Calculated properties

With DFT (r2SCAN), we obtain for tetragonal aluminum phosphide [P4_2/mnm] (ε_biax = +3% in the (100) plane, all other strains zero) an energy relative to the unstrained cell of 23.08 meV/atom and a mean in-plane stress, positive in tension of 5.428 GPa.
Calculations on ZnTe [Pnma] with DFT-PBEsol (remark: doubtful: the cell may not be fully relaxed) yield a theoretical band gap of 1.29 eV. Experimentally, ZnTe (F-43m) has a band gap of 2.39 eV (2 K).
Calculations on hexagonal CaRh3Ga2 [P6/mmm] with DFT-PBEsol yield a phonon-limited resistivity at 300 K of 20.9 μΩ cm.
Calculations on orthorhombic ZrPbS3Se [Cmc2_1] with PET-OMat-S+D3(BJ) (machine-learned potential) yield a volume of 23.8 Å³/atom.